First-principles data

At the DFT-LDA level, YGa3 (space group Pm-3m, cubic) (keeping the ScGa3 lattice) (remark: without LO-TO splitting) shows a maximum zone-center phonon frequency (no LO-TO splitting) of 263 1/cm.

At the GGA-PBE level, ZrTi3O8 (space group C222, orthorhombic) ([010] axis strained by +1.5%, remaining dimensions unchanged) (remark: doubtful) shows an orientationally averaged effective hole mass (harmonic average) of 2.866 m_e.

When unstrained SiO2 (P3221) is measured, the volume is 12.56 Å³/atom (diffraction). According to WC, SiO2 (space group Ima2, orthorhombic) (+2% isotropic strain within the (001) plane) has a volume per atom of 18 Å^3/atom.

At the GGA-PBE level, NaLaZr2O6 (space group P4/mmm, tetragonal) (remark: doubtful) shows a conduction-band effective mass of 0.63 m_e.

As measured, unstrained MnTe (Fm-3m) has a volume of 26.73 Å³/atom (diffraction). At the MACE-MPA-0 (machine-learned potential) level, MnTe (space group P6_3/mmc, hexagonal) (+1.2% isotropic strain within the (0001) plane) shows a volume per atom of 24 Å^3/atom.

According to GGA-PBE, Hg2SbBr (space group P3m1, trigonal) (keeping the Hg2BiBr lattice) has an electronic DOS in a window of about ±0.2 eV centered on the Fermi energy of 0.358 states/eV per atom and a mean Fermi velocity ⟨vF⟩ of 6.404 10⁵ m/s.

At the GGA-PBEsol level, half-Heusler HfNiSi (+2.25% strain applied along the [001] axis) shows an E(ε) − E(0) of 5.510 meV per atom and a σ_uniaxial (tensile > 0) of 5.004 GPa.

At the HSE06@PBE level, Ge2Si (space group P3m1, trigonal) (+0.75% strain applied along the [11-20] axis) shows a computed lowest direct bandgap of 1.048 eV.